PET-OMat-S (machine-learned potential) predicts that monoclinic Cr3S4 (001) (No. 12) (10.4-Å-thick slab) (remark: not the ground state) has a surface formation energy of 1.24 J/m^2. HSE06 gives FeSi-type RuSi (No. 198) (remark: doubtful: the step to a band edge, which was taken from another method's bands, may not hold here) a computed smallest direct gap of 0.740 eV. Measurements on it find a band gap of 0.26 eV (electrical transport).